Relaxed structures from a DFT study of Au on Mo's site in MoTe2 (P63/mmc)

They can include metastable forms and reference structures, such as a clean host or a free molecule. Learned potentials proposed many of the starting structures, and made any amorphous part.

A periodic cell (AuMo17Te36, net moment 1 μB), relaxed in HSE06 with forces of up to 0.11 eV/Å left:
54
Lattice="10.6266 0 0 5.3133 9.2029 0 0 0 14.1809" pbc="T T T"
Te 5.343 0.961 1.588
Te 12.395 7.252 1.64
Te 10.602 4.261 1.744
Te 8.889 7.256 1.666
Te 3.509 4.07 1.832
Te 7.056 4.101 1.776
Te 5.321 7.215 1.828
Te 1.919 1.043 1.856
Te 8.728 1.071 1.863
Mo 5.315 5.138 3.539
Mo 8.812 5.303 3.47
Mo 12.373 5.349 3.48
Mo 10.665 8.208 3.533
Mo 3.819 1.925 3.562
Mo 6.829 2.014 3.562
Mo 7.241 8.129 3.573
Mo 14.036 8.139 3.566
Au 10.639 1.378 3.69
Te 10.611 3.998 5.021
Te 3.474 4.093 5.218
Te 8.616 0.987 5.348
Te 7.1 4.127 5.268
Te 5.321 7.18 5.297
Te 2.031 0.951 5.364
Te 8.943 7.134 5.387
Te 12.352 7.154 5.412
Te 5.337 0.932 5.52
Te 3.546 2.065 8.865
Te 7.082 2.066 8.867
Te 10.627 2.061 8.855
Te 5.31 5.126 8.857
Te 8.856 5.12 8.864
Te 12.394 5.12 8.863
Te 7.085 8.187 8.86
Te 10.626 8.188 8.873
Te 14.167 8.191 8.858
Mo 1.774 1.038 10.626
Mo 5.317 1.041 10.636
Mo 8.863 1.04 10.626
Mo 3.546 4.111 10.636
Mo 7.083 4.114 10.637
Mo 10.629 4.104 10.638
Mo 5.315 7.172 10.63
Mo 8.856 7.168 10.635
Mo 12.405 7.169 10.635
Te 3.538 2.058 12.402
Te 7.09 2.06 12.4
Te 10.628 2.052 12.402
Te 5.309 5.131 12.412
Te 8.853 5.123 12.41
Te 12.396 5.123 12.41
Te 7.079 8.195 12.4
Te 10.627 8.189 12.397
Te 14.172 8.197 12.4

A periodic cell (AuMo17Te36, charge -2, net moment 1 μB), relaxed in HSE06 with forces of up to 0.14 eV/Å left:
54
Lattice="10.6266 0 0 5.3133 9.2029 0 0 0 14.1809" pbc="T T T"
Te 5.344 0.972 1.578
Te 10.603 4.265 1.635
Te 12.376 7.25 1.65
Te 8.897 7.241 1.686
Te 7.085 4.099 1.802
Te 5.323 7.2 1.842
Te 1.925 1.03 1.86
Te 8.754 1.073 1.875
Te 3.471 4.066 1.852
Mo 5.301 5.118 3.541
Mo 8.872 5.283 3.476
Mo 12.315 5.341 3.489
Mo 10.664 8.245 3.539
Mo 3.831 1.929 3.568
Mo 6.818 1.99 3.561
Mo 7.244 8.109 3.581
Mo 14.006 8.096 3.573
Au 10.655 1.25 3.683
Te 10.617 4.037 5.112
Te 3.444 4.092 5.21
Te 7.124 4.123 5.246
Te 8.644 0.99 5.345
Te 5.318 7.165 5.291
Te 2.036 0.942 5.377
Te 8.947 7.138 5.381
Te 12.339 7.161 5.416
Te 5.347 0.949 5.537
Te 3.544 2.059 8.861
Te 7.086 2.062 8.866
Te 10.629 2.062 8.859
Te 5.309 5.121 8.85
Te 8.86 5.116 8.853
Te 12.388 5.117 8.852
Te 7.084 8.181 8.86
Te 10.623 8.184 8.87
Te 14.171 8.19 8.855
Mo 1.777 1.034 10.629
Mo 5.317 1.038 10.634
Mo 8.864 1.036 10.63
Mo 3.543 4.107 10.63
Mo 7.086 4.113 10.633
Mo 10.627 4.112 10.643
Mo 5.314 7.164 10.631
Mo 8.855 7.158 10.635
Mo 12.408 7.165 10.631
Te 3.54 2.058 12.404
Te 7.091 2.059 12.402
Te 10.629 2.054 12.407
Te 5.308 5.123 12.413
Te 8.85 5.12 12.424
Te 12.399 5.123 12.418
Te 7.08 8.187 12.403
Te 10.627 8.183 12.399
Te 14.173 8.191 12.405

A periodic cell (AuMo17Te36, charge -3), relaxed in HSE06:
54
Lattice="10.6266 0 0 5.3133 9.2029 0 0 0 14.1809" pbc="T T T"
Te 5.338 0.952 1.588
Te 8.901 7.169 1.72
Te 12.359 7.181 1.689
Te 1.976 0.993 1.805
Te 8.668 1.029 1.827
Te 3.49 4.082 1.842
Te 7.089 4.121 1.799
Te 10.607 4.145 1.792
Te 5.323 7.17 1.809
Mo 3.806 1.962 3.548
Mo 6.817 2.043 3.546
Mo 5.306 5.12 3.544
Mo 8.866 5.24 3.537
Mo 12.338 5.285 3.538
Mo 10.64 8.216 3.544
Au 10.635 1.137 3.563
Mo 7.232 8.098 3.551
Mo 14.03 8.076 3.551
Te 3.485 4.086 5.244
Te 1.99 0.982 5.302
Te 8.654 1.02 5.279
Te 7.095 4.123 5.282
Te 10.607 4.112 5.257
Te 5.325 7.163 5.292
Te 8.908 7.158 5.368
Te 12.353 7.168 5.399
Te 5.338 0.948 5.501
Te 8.856 5.112 8.843
Te 12.39 5.111 8.846
Te 3.542 2.052 8.859
Te 7.085 2.054 8.867
Te 10.628 2.055 8.865
Te 5.308 5.116 8.851
Te 7.08 8.175 8.86
Te 10.623 8.176 8.873
Te 14.169 8.182 8.856
Mo 1.782 1.026 10.634
Mo 5.314 1.037 10.637
Mo 8.858 1.027 10.635
Mo 3.539 4.098 10.635
Mo 7.088 4.106 10.636
Mo 10.623 4.114 10.64
Mo 8.849 7.144 10.636
Mo 5.312 7.159 10.636
Mo 12.41 7.151 10.634
Te 3.542 2.052 12.414
Te 7.087 2.053 12.409
Te 10.628 2.052 12.407
Te 5.308 5.116 12.419
Te 8.851 5.112 12.432
Te 12.393 5.113 12.425
Te 7.081 8.178 12.409
Te 10.625 8.175 12.4
Te 14.169 8.183 12.412

A periodic cell (AuMo17Te36, charge -1), relaxed in HSE06:
54
Lattice="10.6266 0 0 5.3133 9.2029 0 0 0 14.1809" pbc="T T T"
Te 5.359 0.991 1.58
Te 10.585 4.332 1.584
Te 12.39 7.27 1.633
Te 7.015 4.114 1.733
Te 8.9 7.256 1.721
Te 3.435 4.056 1.847
Te 1.94 1.027 1.898
Te 8.779 1.106 1.923
Te 5.323 7.208 1.855
Mo 8.791 5.194 3.409
Mo 5.278 5.101 3.538
Mo 12.313 5.379 3.489
Mo 10.697 8.265 3.532
Mo 3.855 1.965 3.574
Mo 6.814 2.058 3.561
Mo 7.235 8.103 3.607
Mo 14.017 8.105 3.581
Au 10.684 1.317 3.749
Te 10.638 3.983 5.011
Te 3.417 4.096 5.224
Te 8.624 0.996 5.335
Te 7.098 4.143 5.259
Te 8.993 7.071 5.324
Te 5.309 7.156 5.297
Te 2.1 0.903 5.411
Te 12.349 7.18 5.426
Te 5.363 0.964 5.533
Te 3.547 2.063 8.863
Te 7.083 2.067 8.867
Te 10.628 2.066 8.856
Te 5.309 5.126 8.852
Te 8.855 5.12 8.862
Te 12.388 5.121 8.857
Te 7.084 8.184 8.856
Te 10.622 8.19 8.87
Te 14.17 8.194 8.855
Mo 1.775 1.038 10.624
Mo 5.319 1.041 10.636
Mo 8.865 1.042 10.626
Mo 3.543 4.112 10.63
Mo 7.081 4.115 10.634
Mo 10.627 4.112 10.643
Mo 5.314 7.171 10.628
Mo 8.853 7.168 10.634
Mo 12.405 7.17 10.629
Te 3.537 2.06 12.4
Te 7.093 2.061 12.401
Te 10.629 2.055 12.403
Te 5.306 5.131 12.41
Te 8.845 5.127 12.418
Te 12.399 5.127 12.411
Te 7.078 8.194 12.4
Te 10.626 8.187 12.398
Te 14.173 8.197 12.399

A periodic cell (AuMo17Te36, charge -1, net moment 2 μB), relaxed in HSE06:
54
Lattice="10.6266 0 0 5.3133 9.2029 0 0 0 14.1809" pbc="T T T"
Te 5.345 0.97 1.594
Te 10.597 4.315 1.583
Te 8.884 7.259 1.687
Te 12.402 7.258 1.661
Te 3.494 4.06 1.833
Te 7.067 4.1 1.773
Te 5.323 7.215 1.837
Te 1.89 1.056 1.878
Te 8.766 1.104 1.891
Mo 5.312 5.129 3.535
Mo 8.839 5.28 3.454
Mo 12.342 5.324 3.463
Mo 10.671 8.223 3.532
Mo 3.81 1.917 3.571
Mo 6.829 2.017 3.567
Mo 7.234 8.136 3.591
Mo 14.044 8.151 3.577
Au 10.644 1.348 3.735
Te 10.602 3.991 5.057
Te 3.458 4.09 5.207
Te 7.115 4.133 5.26
Te 5.317 7.168 5.305
Te 2.042 0.935 5.401
Te 8.611 0.985 5.374
Te 8.948 7.122 5.368
Te 12.351 7.134 5.392
Te 5.345 0.935 5.526
Te 3.546 2.063 8.862
Te 7.083 2.065 8.865
Te 10.628 2.066 8.856
Te 5.31 5.127 8.85
Te 8.859 5.12 8.858
Te 12.389 5.12 8.856
Te 7.085 8.187 8.857
Te 10.625 8.187 8.87
Te 14.168 8.192 8.856
Mo 1.774 1.038 10.625
Mo 5.317 1.04 10.633
Mo 8.863 1.041 10.626
Mo 3.545 4.111 10.629
Mo 7.083 4.115 10.63
Mo 10.628 4.112 10.642
Mo 5.315 7.171 10.628
Mo 8.854 7.166 10.633
Mo 12.406 7.168 10.632
Te 3.539 2.06 12.4
Te 7.09 2.061 12.398
Te 10.628 2.056 12.404
Te 5.308 5.13 12.41
Te 8.847 5.126 12.415
Te 12.402 5.125 12.413
Te 7.079 8.194 12.4
Te 10.627 8.187 12.398
Te 14.173 8.197 12.4

A periodic cell (AuMo17Te36, charge +1), relaxed in HSE06:
54
Lattice="10.6266 0 0 5.3133 9.2029 0 0 0 14.1809" pbc="T T T"
Te 5.342 0.974 1.593
Te 12.398 7.272 1.644
Te 7.037 4.091 1.745
Te 10.6 4.357 1.651
Te 8.894 7.235 1.667
Te 3.5 4.061 1.778
Te 1.932 1.024 1.89
Te 8.744 1.093 1.908
Te 5.312 7.198 1.871
Mo 12.374 5.306 3.43
Mo 5.289 5.06 3.544
Mo 8.744 5.247 3.458
Mo 10.653 8.2 3.527
Mo 3.846 1.97 3.572
Mo 6.8 2.035 3.58
Mo 7.258 8.103 3.595
Mo 14.011 8.131 3.586
Au 10.65 1.379 3.739
Te 10.58 3.979 5.012
Te 3.429 4.085 5.231
Te 7.09 4.12 5.293
Te 5.316 7.149 5.289
Te 2.059 0.919 5.37
Te 8.599 0.974 5.361
Te 8.957 7.092 5.39
Te 12.323 7.103 5.396
Te 5.335 0.921 5.524
Te 3.55 2.052 8.876
Te 7.084 2.052 8.875
Te 10.632 2.051 8.864
Te 5.31 5.112 8.869
Te 8.858 5.109 8.872
Te 12.399 5.108 8.878
Te 7.087 8.174 8.867
Te 10.631 8.176 8.884
Te 14.171 8.177 8.865
Mo 1.776 1.027 10.634
Mo 5.321 1.029 10.646
Mo 8.87 1.028 10.632
Mo 3.549 4.097 10.648
Mo 7.086 4.102 10.642
Mo 10.631 4.094 10.648
Mo 5.318 7.161 10.637
Mo 8.858 7.157 10.641
Mo 12.411 7.158 10.645
Te 3.539 2.042 12.411
Te 7.096 2.047 12.404
Te 10.63 2.041 12.41
Te 5.313 5.12 12.417
Te 8.852 5.112 12.415
Te 12.399 5.112 12.421
Te 7.082 8.181 12.407
Te 10.629 8.175 12.404
Te 14.176 8.186 12.407

A periodic cell (AuMo17Te36, charge +1), relaxed in HSE06 with forces of up to 0.12 eV/Å left:
54
Lattice="10.6266 0 0 5.3133 9.2029 0 0 0 14.1809" pbc="T T T"
Te 5.349 0.955 1.6
Te 12.391 7.248 1.634
Te 7.02 4.099 1.745
Te 8.896 7.215 1.661
Te 3.476 4.056 1.83
Te 10.581 4.257 1.754
Te 5.308 7.204 1.839
Te 1.941 1.01 1.861
Te 8.734 1.072 1.859
Mo 5.298 5.102 3.544
Mo 8.72 5.249 3.481
Mo 12.364 5.357 3.486
Mo 10.656 8.181 3.536
Mo 3.838 1.928 3.567
Mo 6.847 2.043 3.566
Mo 7.259 8.091 3.573
Mo 14.022 8.143 3.569
Au 10.648 1.39 3.682
Te 10.592 4.01 5.033
Te 3.445 4.08 5.232
Te 7.06 4.119 5.31
Te 5.311 7.173 5.292
Te 2.041 0.925 5.356
Te 8.631 0.989 5.352
Te 8.943 7.106 5.399
Te 12.348 7.154 5.428
Te 5.349 0.926 5.514
Te 10.632 2.048 8.861
Te 3.549 2.051 8.872
Te 7.086 2.053 8.875
Te 5.311 5.113 8.865
Te 8.858 5.108 8.871
Te 12.397 5.109 8.871
Te 7.087 8.175 8.866
Te 10.629 8.176 8.882
Te 14.171 8.179 8.865
Mo 1.777 1.026 10.633
Mo 5.32 1.029 10.642
Mo 8.869 1.028 10.633
Mo 3.549 4.098 10.643
Mo 7.085 4.102 10.642
Mo 10.632 4.091 10.643
Mo 5.318 7.16 10.636
Mo 8.858 7.156 10.641
Mo 12.409 7.157 10.641
Te 3.542 2.045 12.408
Te 7.094 2.047 12.403
Te 10.632 2.04 12.409
Te 5.312 5.119 12.415
Te 8.855 5.11 12.414
Te 12.398 5.11 12.415
Te 7.082 8.181 12.406
Te 10.629 8.177 12.4
Te 14.176 8.185 12.406

A periodic cell (AuMo17Te36, net moment 3 μB), relaxed in HSE06:
54
Lattice="10.6266 0 0 5.3133 9.2029 0 0 0 14.1809" pbc="T T T"
Te 5.336 0.951 1.586
Te 12.382 7.228 1.649
Te 8.904 7.213 1.664
Te 1.95 1.016 1.825
Te 8.702 1.054 1.829
Te 3.502 4.078 1.839
Te 7.071 4.104 1.791
Te 10.606 4.21 1.813
Te 5.319 7.208 1.821
Mo 5.314 5.132 3.54
Mo 8.803 5.309 3.513
Mo 12.386 5.353 3.515
Mo 10.656 8.2 3.538
Au 10.639 1.374 3.612
Mo 3.814 1.937 3.554
Mo 6.827 2.007 3.553
Mo 7.249 8.114 3.558
Mo 14.033 8.141 3.554
Te 10.613 4.073 5.089
Te 3.49 4.091 5.234
Te 2.004 0.974 5.327
Te 8.648 1.01 5.32
Te 7.09 4.117 5.279
Te 5.315 7.19 5.284
Te 8.927 7.164 5.408
Te 12.363 7.181 5.422
Te 5.335 0.938 5.512
Te 3.543 2.063 8.865
Te 7.084 2.064 8.867
Te 10.627 2.059 8.857
Te 5.31 5.127 8.856
Te 8.856 5.12 8.861
Te 12.393 5.121 8.86
Te 7.083 8.189 8.862
Te 10.626 8.19 8.87
Te 14.169 8.193 8.859
Mo 1.773 1.04 10.63
Mo 5.317 1.041 10.634
Mo 8.864 1.04 10.63
Mo 3.546 4.112 10.633
Mo 7.084 4.115 10.633
Mo 10.629 4.104 10.634
Mo 5.315 7.172 10.631
Mo 8.857 7.168 10.633
Mo 12.405 7.169 10.632
Te 3.54 2.06 12.401
Te 7.088 2.062 12.399
Te 10.627 2.055 12.404
Te 5.309 5.129 12.409
Te 8.854 5.122 12.407
Te 12.395 5.122 12.406
Te 7.081 8.192 12.4
Te 10.627 8.188 12.396
Te 14.171 8.195 12.402

A periodic cell (AuMo17Te36, charge +3, net moment 2 μB), relaxed in DD-RSH-CAM:
54
Lattice="10.6266 0 0 5.3133 9.2029 0 0 0 14.1809" pbc="T T T"
Te 5.319 0.965 1.628
Te 8.921 7.198 1.584
Te 12.349 7.197 1.624
Te 1.905 0.888 1.846
Te 3.526 4.082 1.8
Te 7.087 4.091 1.761
Te 5.313 7.166 1.758
Te 8.784 0.979 1.889
Te 10.582 4.284 1.854
Mo 3.738 1.974 3.541
Mo 6.883 2.028 3.539
Au 10.739 2.11 3.541
Mo 5.341 5.135 3.541
Mo 12.448 5.333 3.542
Mo 8.704 5.368 3.541
Mo 7.223 7.931 3.541
Mo 14.057 8.005 3.543
Mo 10.622 8.176 3.541
Te 1.905 0.89 5.236
Te 8.783 0.979 5.193
Te 10.58 4.284 5.227
Te 3.527 4.08 5.281
Te 7.089 4.087 5.319
Te 5.315 7.162 5.326
Te 5.32 0.964 5.453
Te 8.921 7.196 5.498
Te 12.35 7.196 5.461
Te 3.536 2.045 8.859
Te 7.083 2.046 8.858
Te 10.623 2.042 8.855
Te 5.308 5.108 8.854
Te 8.848 5.107 8.863
Te 12.397 5.107 8.859
Te 7.077 8.179 8.863
Te 10.627 8.184 8.873
Te 14.169 8.18 8.857
Mo 1.768 1.03 10.635
Mo 5.318 1.037 10.633
Mo 8.861 1.028 10.633
Mo 3.548 4.095 10.633
Mo 7.08 4.093 10.635
Mo 10.629 4.087 10.631
Mo 5.312 7.154 10.631
Mo 8.854 7.159 10.633
Mo 12.41 7.158 10.633
Te 3.537 2.047 12.407
Te 7.084 2.046 12.409
Te 10.622 2.043 12.411
Te 5.307 5.11 12.412
Te 8.851 5.106 12.403
Te 12.395 5.107 12.407
Te 7.076 8.177 12.403
Te 10.629 8.18 12.392
Te 14.169 8.178 12.407

A periodic cell (AuMo17Te36, charge +2, net moment 1 μB), relaxed in DD-RSH-CAM:
54
Lattice="10.6266 0 0 5.3133 9.2029 0 0 0 14.1809" pbc="T T T"
Te 5.317 0.964 1.609
Te 8.923 7.203 1.648
Te 12.343 7.198 1.602
Te 3.51 4.071 1.8
Te 7.081 4.091 1.789
Te 5.309 7.16 1.777
Te 1.882 0.949 1.852
Te 8.733 0.949 1.879
Te 10.627 4.241 1.853
Mo 3.756 1.971 3.542
Mo 6.852 2.006 3.543
Au 10.634 2.063 3.542
Mo 5.295 5.116 3.543
Mo 8.785 5.311 3.543
Mo 12.457 5.354 3.543
Mo 7.195 8.024 3.542
Mo 14.021 7.985 3.542
Mo 10.662 8.201 3.542
Te 1.883 0.948 5.234
Te 8.734 0.949 5.206
Te 10.626 4.24 5.23
Te 3.509 4.07 5.285
Te 7.082 4.09 5.295
Te 5.309 7.158 5.308
Te 8.922 7.203 5.437
Te 5.316 0.961 5.476
Te 12.346 7.198 5.483
Te 3.538 2.046 8.86
Te 7.085 2.048 8.86
Te 10.625 2.044 8.856
Te 5.311 5.11 8.855
Te 8.852 5.109 8.859
Te 12.398 5.109 8.859
Te 7.08 8.18 8.86
Te 10.627 8.184 8.872
Te 14.173 8.181 8.858
Mo 1.77 1.029 10.633
Mo 5.318 1.037 10.633
Mo 8.864 1.029 10.633
Mo 3.548 4.095 10.633
Mo 7.085 4.096 10.634
Mo 10.63 4.09 10.631
Mo 5.317 7.157 10.631
Mo 8.856 7.159 10.632
Mo 12.41 7.159 10.631
Te 3.538 2.047 12.406
Te 7.087 2.048 12.407
Te 10.625 2.044 12.409
Te 5.31 5.112 12.409
Te 8.853 5.109 12.406
Te 12.397 5.109 12.405
Te 7.08 8.178 12.404
Te 10.629 8.18 12.392
Te 14.172 8.18 12.405

A periodic cell (AuMo17Te36, charge +1, net moment 2 μB), relaxed in DD-RSH-CAM:
54
Lattice="10.6266 0 0 5.3133 9.2029 0 0 0 14.1809" pbc="T T T"
Te 5.339 0.945 1.615
Te 12.378 7.21 1.638
Te 7.021 4.1 1.748
Te 10.587 4.248 1.746
Te 8.889 7.208 1.67
Te 1.94 1.014 1.839
Te 8.707 1.055 1.842
Te 3.523 4.075 1.8
Te 5.31 7.22 1.833
Mo 5.299 5.121 3.546
Mo 8.744 5.244 3.484
Mo 12.412 5.312 3.502
Mo 10.653 8.169 3.536
Mo 3.804 1.981 3.564
Mo 6.851 2.051 3.565
Mo 7.239 8.119 3.579
Mo 14.007 8.131 3.566
Au 10.633 1.397 3.673
Te 10.603 3.998 5.024
Te 3.498 4.093 5.276
Te 7.062 4.118 5.312
Te 5.306 7.19 5.298
Te 2.034 0.942 5.371
Te 8.611 0.977 5.357
Te 8.936 7.108 5.396
Te 12.348 7.14 5.428
Te 5.332 0.921 5.497
Te 10.63 2.046 8.857
Te 3.548 2.051 8.87
Te 7.084 2.052 8.87
Te 5.313 5.116 8.861
Te 8.859 5.107 8.867
Te 12.396 5.106 8.867
Te 7.087 8.175 8.864
Te 10.63 8.177 8.875
Te 14.171 8.179 8.861
Mo 1.776 1.028 10.634
Mo 5.321 1.028 10.643
Mo 8.868 1.028 10.634
Mo 3.551 4.099 10.642
Mo 7.087 4.102 10.642
Mo 10.632 4.088 10.643
Mo 5.319 7.162 10.637
Mo 8.861 7.156 10.641
Mo 12.409 7.157 10.64
Te 3.542 2.046 12.411
Te 7.092 2.047 12.409
Te 10.63 2.039 12.413
Te 5.313 5.119 12.418
Te 8.857 5.108 12.418
Te 12.397 5.107 12.416
Te 7.085 8.181 12.409
Te 10.63 8.175 12.407
Te 14.173 8.184 12.411

A periodic cell (AuMo17Te36, net moment 1 μB), relaxed in DD-RSH-CAM with forces of up to 0.12 eV/Å left:
54
Lattice="10.6266 0 0 5.3133 9.2029 0 0 0 14.1809" pbc="T T T"
Te 5.344 0.957 1.577
Te 12.391 7.246 1.634
Te 10.601 4.255 1.745
Te 8.891 7.253 1.657
Te 1.932 1.037 1.84
Te 8.719 1.066 1.846
Te 3.51 4.073 1.828
Te 7.057 4.102 1.775
Te 5.32 7.219 1.823
Mo 5.314 5.143 3.538
Mo 8.811 5.307 3.476
Mo 12.375 5.346 3.485
Mo 10.664 8.206 3.533
Mo 3.82 1.926 3.56
Mo 6.829 2.01 3.56
Mo 7.245 8.127 3.571
Mo 14.034 8.14 3.563
Au 10.64 1.387 3.683
Te 10.608 4.016 5.046
Te 3.478 4.093 5.224
Te 7.099 4.125 5.271
Te 5.32 7.187 5.299
Te 2.039 0.95 5.371
Te 8.611 0.986 5.354
Te 8.942 7.136 5.397
Te 12.352 7.156 5.418
Te 5.336 0.928 5.527
Te 3.546 2.065 8.862
Te 7.082 2.067 8.864
Te 10.627 2.061 8.85
Te 5.31 5.126 8.852
Te 8.856 5.119 8.86
Te 12.393 5.12 8.859
Te 7.084 8.186 8.856
Te 10.625 8.188 8.87
Te 14.167 8.191 8.854
Mo 1.774 1.038 10.626
Mo 5.317 1.041 10.636
Mo 8.864 1.04 10.626
Mo 3.547 4.112 10.636
Mo 7.083 4.115 10.637
Mo 10.629 4.104 10.638
Mo 5.315 7.172 10.63
Mo 8.856 7.168 10.635
Mo 12.405 7.169 10.635
Te 3.538 2.058 12.406
Te 7.091 2.06 12.403
Te 10.627 2.051 12.406
Te 5.309 5.131 12.416
Te 8.853 5.122 12.415
Te 12.395 5.122 12.414
Te 7.079 8.194 12.403
Te 10.626 8.188 12.401
Te 14.172 8.197 12.405

A periodic cell (AuMo17Te36, charge -2, net moment 1 μB), relaxed in DD-RSH-CAM:
54
Lattice="10.6266 0 0 5.3133 9.2029 0 0 0 14.1809" pbc="T T T"
Te 5.341 0.964 1.577
Te 12.369 7.238 1.646
Te 10.6 4.235 1.661
Te 8.896 7.234 1.671
Te 1.931 1.027 1.835
Te 8.754 1.071 1.847
Te 3.48 4.071 1.842
Te 7.093 4.096 1.806
Te 5.323 7.204 1.836
Mo 5.3 5.126 3.54
Mo 8.876 5.298 3.486
Mo 12.323 5.329 3.494
Mo 10.652 8.236 3.538
Mo 3.817 1.931 3.563
Mo 6.829 1.972 3.557
Mo 7.255 8.115 3.576
Mo 13.997 8.103 3.569
Au 10.659 1.303 3.669
Te 10.608 4.061 5.15
Te 3.455 4.092 5.221
Te 7.125 4.116 5.244
Te 5.319 7.172 5.292
Te 2.033 0.946 5.383
Te 8.652 0.994 5.355
Te 8.94 7.145 5.398
Te 12.336 7.16 5.421
Te 5.344 0.946 5.531
Te 5.31 5.12 8.845
Te 8.859 5.115 8.848
Te 12.388 5.116 8.848
Te 3.544 2.058 8.857
Te 7.085 2.061 8.862
Te 10.629 2.062 8.856
Te 7.083 8.181 8.856
Te 10.623 8.182 8.868
Te 14.171 8.188 8.852
Mo 1.777 1.034 10.629
Mo 5.318 1.037 10.634
Mo 8.863 1.035 10.629
Mo 3.544 4.106 10.631
Mo 7.085 4.111 10.632
Mo 10.627 4.112 10.643
Mo 5.314 7.163 10.631
Mo 8.854 7.157 10.636
Mo 12.408 7.163 10.632
Te 3.541 2.056 12.408
Te 7.091 2.057 12.407
Te 10.628 2.054 12.41
Te 5.308 5.122 12.418
Te 8.85 5.119 12.429
Te 12.398 5.121 12.423
Te 7.079 8.187 12.407
Te 10.627 8.181 12.402
Te 14.173 8.189 12.409

A periodic cell (AuMo17Te36, charge -3), relaxed in DD-RSH-CAM:
54
Lattice="10.6266 0 0 5.3133 9.2029 0 0 0 14.1809" pbc="T T T"
Te 5.339 0.949 1.579
Te 8.902 7.169 1.712
Te 12.358 7.181 1.683
Te 1.987 0.99 1.793
Te 8.66 1.027 1.816
Te 3.49 4.082 1.839
Te 7.09 4.121 1.795
Te 10.606 4.147 1.788
Te 5.323 7.172 1.806
Mo 3.81 1.961 3.548
Mo 6.814 2.043 3.546
Mo 5.306 5.12 3.544
Mo 8.864 5.243 3.537
Mo 12.338 5.286 3.538
Mo 10.639 8.215 3.544
Au 10.636 1.147 3.562
Mo 7.235 8.099 3.551
Mo 14.028 8.077 3.551
Te 3.485 4.086 5.247
Te 2 0.979 5.312
Te 8.646 1.019 5.29
Te 7.095 4.123 5.286
Te 10.605 4.115 5.263
Te 5.325 7.165 5.296
Te 8.907 7.159 5.376
Te 12.352 7.168 5.406
Te 5.34 0.945 5.511
Te 5.307 5.116 8.845
Te 8.856 5.111 8.838
Te 12.389 5.11 8.841
Te 3.541 2.053 8.856
Te 7.085 2.054 8.864
Te 10.628 2.055 8.862
Te 7.08 8.174 8.856
Te 10.623 8.176 8.871
Te 14.17 8.182 8.851
Mo 1.783 1.026 10.634
Mo 5.313 1.037 10.637
Mo 8.858 1.026 10.634
Mo 3.54 4.098 10.636
Mo 7.087 4.107 10.636
Mo 10.623 4.114 10.64
Mo 8.848 7.143 10.636
Mo 12.411 7.149 10.634
Mo 5.312 7.157 10.636
Te 3.542 2.052 12.418
Te 7.087 2.053 12.413
Te 10.627 2.051 12.41
Te 5.307 5.116 12.425
Te 8.851 5.111 12.437
Te 12.393 5.112 12.43
Te 7.081 8.178 12.412
Te 10.625 8.174 12.403
Te 14.169 8.183 12.416

A periodic cell (AuMo17Te36, charge -3), relaxed in DD-RSH-CAM with forces of up to 0.16 eV/Å left:
54
Lattice="10.6266 0 0 5.3133 9.2029 0 0 0 14.1809" pbc="T T T"
Te 5.338 0.946 1.591
Te 8.918 7.183 1.674
Te 12.353 7.178 1.663
Te 1.951 0.977 1.769
Te 8.697 1.026 1.788
Te 3.487 4.068 1.847
Te 7.101 4.103 1.812
Te 10.591 4.168 1.758
Te 5.317 7.187 1.819
Mo 3.776 1.918 3.545
Mo 6.85 1.983 3.546
Mo 5.309 5.121 3.544
Mo 8.863 5.287 3.538
Mo 12.333 5.292 3.536
Mo 13.989 8.1 3.549
Mo 10.649 8.212 3.545
Au 10.635 1.235 3.564
Mo 7.274 8.092 3.55
Te 3.482 4.07 5.236
Te 1.965 0.967 5.338
Te 8.679 1.015 5.321
Te 7.104 4.104 5.272
Te 10.593 4.143 5.295
Te 5.317 7.181 5.279
Te 8.924 7.17 5.415
Te 12.349 7.164 5.424
Te 5.335 0.944 5.5
Te 5.309 5.115 8.849
Te 8.858 5.109 8.837
Te 12.389 5.109 8.84
Te 3.541 2.051 8.857
Te 7.084 2.052 8.862
Te 10.626 2.052 8.861
Te 7.081 8.176 8.857
Te 10.623 8.173 8.87
Te 14.169 8.181 8.853
Mo 1.781 1.027 10.635
Mo 5.314 1.033 10.636
Mo 8.855 1.025 10.635
Mo 3.538 4.097 10.635
Mo 7.089 4.104 10.636
Mo 10.624 4.11 10.639
Mo 8.848 7.142 10.636
Mo 12.41 7.148 10.635
Mo 5.312 7.158 10.635
Te 10.626 2.049 12.411
Te 3.542 2.051 12.417
Te 7.085 2.05 12.412
Te 5.308 5.115 12.422
Te 8.853 5.108 12.438
Te 12.393 5.109 12.431
Te 7.081 8.177 12.412
Te 10.625 8.171 12.402
Te 14.17 8.18 12.416

A periodic cell (AuMo17Te36, charge -1), relaxed in DD-RSH-CAM:
54
Lattice="10.6266 0 0 5.3133 9.2029 0 0 0 14.1809" pbc="T T T"
Te 5.359 0.988 1.572
Te 10.585 4.324 1.592
Te 12.388 7.267 1.627
Te 7.016 4.115 1.728
Te 8.9 7.255 1.716
Te 3.44 4.058 1.842
Te 1.95 1.024 1.883
Te 8.77 1.104 1.908
Te 5.323 7.212 1.85
Mo 8.791 5.196 3.412
Mo 5.279 5.104 3.537
Mo 12.317 5.374 3.49
Mo 10.696 8.262 3.531
Mo 3.855 1.966 3.573
Mo 6.812 2.06 3.558
Mo 7.237 8.105 3.606
Mo 14.014 8.105 3.579
Au 10.685 1.327 3.744
Te 10.635 3.996 5.031
Te 3.421 4.096 5.23
Te 8.617 0.995 5.341
Te 7.095 4.143 5.265
Te 8.992 7.073 5.333
Te 5.308 7.16 5.3
Te 2.106 0.901 5.42
Te 12.349 7.178 5.431
Te 5.363 0.962 5.538
Te 5.309 5.126 8.847
Te 3.546 2.063 8.859
Te 7.083 2.067 8.863
Te 10.628 2.066 8.851
Te 8.855 5.12 8.858
Te 12.387 5.121 8.852
Te 7.083 8.183 8.851
Te 10.621 8.19 8.867
Te 14.17 8.194 8.85
Mo 1.775 1.037 10.623
Mo 5.319 1.042 10.636
Mo 8.865 1.042 10.626
Mo 3.543 4.112 10.63
Mo 7.081 4.115 10.634
Mo 10.627 4.112 10.643
Mo 5.314 7.17 10.628
Mo 8.853 7.168 10.634
Mo 12.405 7.17 10.629
Te 3.537 2.059 12.404
Te 7.093 2.061 12.405
Te 10.628 2.054 12.407
Te 5.305 5.131 12.415
Te 8.845 5.127 12.423
Te 12.398 5.127 12.415
Te 7.077 8.194 12.404
Te 10.626 8.186 12.401
Te 14.173 8.197 12.403
